Computed values

With HSE06, we obtain for Cr2Ta2O11 (R-3m, #166) a calculated least direct gap of 3.15 eV and a calculated band gap with spin-orbit coupling of 3.08 eV.
Calculations on NbCrSi (P-62m, #189) with r2SCAN yield a density of 6.52 g/cm³, an energy above competing phases of 29 meV/atom, a cohesive energy of 5.33 eV/atom and a states at Fermi level of 0.48 per eV per atom. Experimentally, NbCrSi (P-62m) has a density of 6.6 g/cm³ (Fe2P type, direct density measurement).
Calculations on SiSe (Cmc21, #36) with HSE06 yield a calculated band gap of 0.90 eV.
Calculations on the La4Cu2O (213) surface (I4/mmm, #139) with r2SCAN+rVV10 yield a work function of 2.78 eV.
With r2SCAN, we obtain for Li2InAlTe4 (I-4, #82) a bulk modulus of 28 GPa.
Calculations on In3AsP2 (Cc) with HSE06 with spin-orbit coupling where it matters, averaged at 300 K, over all directions yield a mean hole mass in HSE06 of 0.49 mₑ.
With r2SCAN+rVV10, we obtain for the (100) surface of SrCdBi2 (I4/mmm) a surface energy of 0.69 J/m².
Calculations on PdAg2 (C2/m, #12) with r2SCAN yield a phonon-limited resistivity at 300 K along the best direction of 1.94 μΩ cm.
With r2SCAN, we obtain for In3GaO6 (R3, #146) a net moment of 0.00 μB per atom.
With r2SCAN+rVV10, we obtain for CuSbTe2 (Pnma, #62) a shear modulus of 22 GPa and a Young's modulus of 56 GPa.
With Boltzmann equation in r2SCAN+U, we obtain for tetragonal CuCr2O4 (I41/amd, #141) a share of the lattice thermal conductivity that is tunnelling between modes at 300 K by the Boltzmann equation in r2SCAN+U of 7.09 % and a mean width of the phonons, as a share of their frequency, at 300 K by the Boltzmann equation in r2SCAN+U of 2.55 %.
Calculations on the Li2BeSiS4 (032) surface (Pc, #7) with r2SCAN (remark: perhaps lowered by a distortion) yield a surface energy of 0.44 J/m².
Calculations on Ba3TaAs3O (Pnma, #62) with r2SCAN yield a volume of 32.2 Å³ per atom.
With r2SCAN, we obtain for orthorhombic BaSi2 a volume of 29.5 Å³ per atom. Experimentally, it has a volume of 29.03 Å³/atom (diffraction).
Calculations on Ag2SnSe2S (Cmc21) with r2SCAN+rVV10, from the elastic constants yield a longitudinal sound speed of a polycrystal of 3.34 km/s, a shear sound speed of a polycrystal of 1.41 km/s and a Debye temperature from the elastic constants of 158 K.
Calculations on BeCdSi2As4 (I-4, #82) (temperature: 300, mass of: Cd, mass: 65.4) with Boltzmann equation in r2SCAN, with Cd's mass set to 65.4 yield a share of the lattice thermal conductivity that is tunnelling between modes at 300 K by the Boltzmann equation in r2SCAN, with one element's mass changed of 0.00 %, a share of the heat-carrying phonons' scattering that is by four-phonon collisions at 300 K by the Boltzmann equation in r2SCAN, with one element's mass changed of 10.0 %, a free path beyond which half of the heat is carried at 300 K by the Boltzmann equation in r2SCAN, with one element's mass changed of 249.6 nm, a lattice thermal conductivity along a at 300 K by the Boltzmann equation in r2SCAN, with one element's mass changed of 23.03 W/(m K), a lattice thermal conductivity along b at 300 K by the Boltzmann equation in r2SCAN, with one element's mass changed of 23.03 W/(m K) and a lattice thermal conductivity along c at 300 K by the Boltzmann equation in r2SCAN, with one element's mass changed of 19.31 W/(m K).
Calculations on Sc2Mg3Ni2 (Cmmm, #65) with r2SCAN with the coupling to phonons yield a Sommerfeld coefficient γ in r2SCAN, with any correction for spin-orbit coupling of 10.64 mJ/(mol K²).
Calculations on BaCa2(AsO4)2 (R-3, #148) with r2SCAN yield a lattice thermal conductivity in its best direction at 300 K by the Boltzmann equation in r2SCAN of 2.21 W/(m K).
Calculations on Hg5Ga2S8 (I-4m2) with a photodiode's simulation (drift-diffusion, with HSE06's gap and AMSET on r2SCAN's bands) yield a photodiode bandwidth of 5.83 GHz, a bandwidth-efficiency product of 5.83 GHz, a saturation current density of 386.0 A/cm² and a quantum efficiency at 355 nm of 100 %.
Calculations on Cu2BeSiS4 (I-42m) with strained cells' levels (r2SCAN, without spin-orbit coupling) yield an electrons' deformation potential of 1.6 eV.
Calculations on Zn2TiO4 (P4322) with r2SCAN yield a mean energy of the longitudinal polar phonons of 74 meV, an electronic permittivity behind the polarons of 4.85 and a static permittivity behind the polarons of 22.5.
With r2SCAN, we obtain for TiV2C2 (R-3m) an energy of formation of -0.74 eV per atom.
Calculations on the (100) surface of Nd4GeTe3 (I4/mmm) with r2SCAN yield a work function of 3.02 eV.
Calculations on NbVC (P3m1, #156) with r2SCAN yield a volume of 12.5 Å³ per atom.
With an independent-particle absorption spectrum (r2SCAN, shifted to HSE06's gap), we obtain for geikielite (MgTiO3) (R-3) (gap: HSE06, wavelength: 589, thickness: 500) a calculated height of the onset of absorption above the band gap of 0.05 eV, a refractive index at 589 nm of 2.09 and a birefringence at 589 nm of 0.180. Measurements on MgTiO3 (R-3) find a refractive index of 2.19 (geikielite (hexagonal), mean index).
With r2SCAN+rVV10, we obtain for defect chalcopyrite CdIn2Te4 (I-4) a calculated least direct gap of 1.34 eV. Experimentally, it has a smallest direct gap of 1.25 eV (293 K, unpolarized, optical absorption).
Calculations on CuAl5 (P4/mmm) with r2SCAN yield a net moment of 0.00 μB per atom.
With Boltzmann equation in r2SCAN, we obtain for Mg4SiS6 (Cc) a share of the lattice thermal conductivity that is tunnelling between modes at 300 K by the Boltzmann equation in r2SCAN of 28.17 %, a ratio of the best direction's lattice thermal conductivity to the worst's at 300 K by the Boltzmann equation in r2SCAN of 1.16, a lattice thermal conductivity in r2SCAN at 300 K in the worst direction of 1.20 W/(m K), a mean width of the phonons, as a share of their frequency, at 300 K by the Boltzmann equation in r2SCAN of 3.09 % and a mean lattice thermal conductivity at 300 K by the Boltzmann equation in r2SCAN of 1.28 W/(m K).
With r2SCAN, for the best-conducting or the mean polarisation, we obtain for NbMoSe4 (P-6m2, #187) a photon energy at which transitions between bands give an ε2 of 1 for the best-conducting or the mean polarisation of 0.76 eV and an energy of the lowest plasmon for the best-conducting or the mean polarisation of 0.59 eV.
With r2SCAN+U, we obtain for CuMn2O4 (P4332, #212) a calculated band gap of 0.62 eV.
Calculations on Mg2NbN3 (Cmc21, #36) with r2SCAN yield a net moment of 0.00 μB per atom.
Calculations on Ho3Sc2S7 (Cm) with Meep, on r2SCAN yield a wire-grid extinction ratio at 365 nm of 9.8 dB and a wire-grid transmittance at 365 nm of 82 %.